We ran SevenNet-0 (machine-learned potential) on KCuC2 in P4/mmm and found that its volume is 23 Å³ per atom. As measured, KCuC2 (P42/mmc) has a volume of 22.92 Å³/atom (diffraction).

We ran r2SCAN meta-GGA on tetragonal Mn4CoAl5 in P4/mmm and found that its density of states within about 0.2 eV of the Fermi level is 0.405 states/eV per atom, its spin polarisation near the Fermi level is -31.26 % and its largest spin moment on one atom is 2.676 μB.

We ran MVS on tetragonal CO2 in P4_2/mnm (pressure: 6 GPa) (remark: doubtful) and found that its hole mass (harmonic mean over directions) is 2.092 m_e.

We ran MACE-MPA-0 (machine-learned potential) on tetragonal FeCu12In3 in P4/mmm and found that its bulk modulus is 115 GPa.